Calculated properties

Calculations on rhombohedral S [R3̄] (biaxial ε∥ = +1.5%, (0001) plane) with DFT (LDA) yield an average volume per atom of 20.7 Å³/atom. Experiment gives unstrained S (R-3) a volume of 23.56 Å³/atom (183 K, diffraction). Calculations on WMo₃S₄Se₂Te₂ [P3m1] (P3m1-ordered, unlike-pair fraction 0%) with PET-OMat-S+D3(BJ) (machine-learned potential) yield an average volume per atom of 19.5 Å³/atom. Calculations on Sr2WTiO6 [C2/m] (-1.6% uniaxial strain along [100]) with DFT-PBEsol yield an average volume per atom of 12.1 Å³/atom. Calculations on MgCeRu₂P₂ [P3̄m1] with DFT-HSE06 yield an average volume per atom of 15.9 Å³/atom. Calculations on LaY3Ag4O4 [I4mm] (-2% biaxial strain in the (100) plane) with DFT-PBEsol yield an average volume per atom of 17.9 Å³/atom. Calculations on SrMnAl₃ [Pm3̄m] with DFT-r2SCAN yield an average volume per atom of 20.3 Å³/atom. Calculations on MgZrTe₂ [P6₃/mmc] (0.5 GPa) with DFT-PBEsol yield an average volume per atom of 24.3 Å³/atom. With EAM (force field), we obtain for L21 TiCo₂Al (+3% [001] uniaxial strain) an average volume per atom of 13.8 Å³/atom. Calculations on RuAg₆Pd₂ [Immm] with DFT-r2SCAN yield an average volume per atom of 16.5 Å³/atom. Calculations on RaCr₂Bi₂ [I4/mmm] (biaxial ε∥ = +1%, (110) plane) with DFT-r2SCAN yield an average volume per atom of 30.6 Å³/atom. Calculations on Mg₈S₅Se₂Te [P3m1] with PET-OMat-S (machine-learned potential) yield an average volume per atom of 25.3 Å³/atom. With DFT-PBEsol, we obtain for Y₃MnAl₃SiGe [P6̄] (FM) an average volume per atom of 18.9 Å³/atom. With DFT-r2SCAN, we obtain for Rb₂CuAuC₄ [P4/mmm] an average volume per atom of 25.6 Å³/atom. Calculations on Hf₂SSe₃ [P3m1] (biaxial ε∥ = -3%, (0001) plane) with r2SCAN+D3(BJ) yield an average volume per atom of 23.2 Å³/atom. With WC, we obtain for K2AgLaCl6 [Fm-3m] an average volume per atom of 31.3 Å³/atom. With DFT-HSE06, we obtain for Sb₄N₆Se [Pnnm] an average volume per atom of 21.6 Å³/atom. With SCAN, we obtain for CdAl₂B₆ [P6/mmm] an average volume per atom of 9.4 Å³/atom. With DFT-r2SCAN, we obtain for IrAg₇ [Fm3̄m] (9 GPa) an average volume per atom of 15.8 Å³/atom. Calculations on V2MoAl [P42/mmc] with MACE-MPA-0 (machine-learned potential) yield an average volume per atom of 14.5 Å³/atom. With rev-vdW-DF2, we obtain for Hf₅S₂Se₆Te₂ [P3m1] (biaxial ε∥ = +1.2%, (0001) plane) an average volume per atom of 25.7 Å³/atom. With OFR2, we obtain for MgCu₂SiSe₄ [I4̄2m] an average volume per atom of 21.5 Å³/atom. Experiment gives MgCu2SiSe4 (Pmn21) a volume of 21.98 Å³/atom (293 K, diffraction). With DFT-r2SCAN, we obtain for KAcCl₄ [Fd3̄m] an average volume per atom of 31.3 Å³/atom. Calculations on W₂Co₃Al [P4/mmm] with TM yield an average volume per atom of 12.3 Å³/atom. Calculations on NbRh3 [P63/mmc] with DFT-HSE06 yield an average volume per atom of 14.2 Å³/atom. Measurements on NbRh3 (Pm-3m) find a volume of 14.34 Å³/atom (diffraction).